How well do first-principles methods describe Ba3BiIr2O9 (C2/c)?

Volume: calculated: r2SCAN 15.05 Å³/atom | lab: 15.18 Å³/atom (diffraction); 15.04 Å³/atom (diffraction); 15.17 Å³/atom (diffraction)